Calculated properties

[HSE06] ordered Ge0.5Sn0.5S1.5Se0.5 (P3m1): computed VBM–CBM gap = 0.6 eV
[r²SCAN+D3(BJ)] Na2La2Si3O10 (I4/mmm), under biaxial strain of -1.6% in the (001) plane: computed E_g (direct) = 4.076 eV
[mBJ] LiAlS2 (P3m1) (remark: doubtful): directionally averaged hole effective mass (harmonic mean) = 1.163 m_e
[rSCAN] huntite-type LaFe3B4O12 (remark: not the ground state): magnetic moment = 0.8 μ_B/atom
[PBE] vanadium nitride (VN) (P63/mmc): cell volume per atom = 9 Å3/atom; vs experiment: VN (Fm-3m): volume 8.82 Å³/atom (293 K, diffraction)
[PBE] CoPt2NiSi4 (Pm): cell volume per atom = 14 Å3/atom
[GW (G₀W₀@PBE)] zinc telluride (ZnTe), under biaxial strain of +0.5% in the (001) plane: computed E_g (direct) = 1.899 eV; vs experiment: unstrained ZnTe (zinc blende, F-43m): band gap 2.25 eV
[PBE] zincblende indium nitride, [111] axis strained by +2%, remaining dimensions unchanged: mean nearest-neighbour distance = 2.193 Å, distance from indium to the closest atom in its first coordination shell = 2.193 Å, distance from In to its farthest first-shell neighbor = 2.206 Å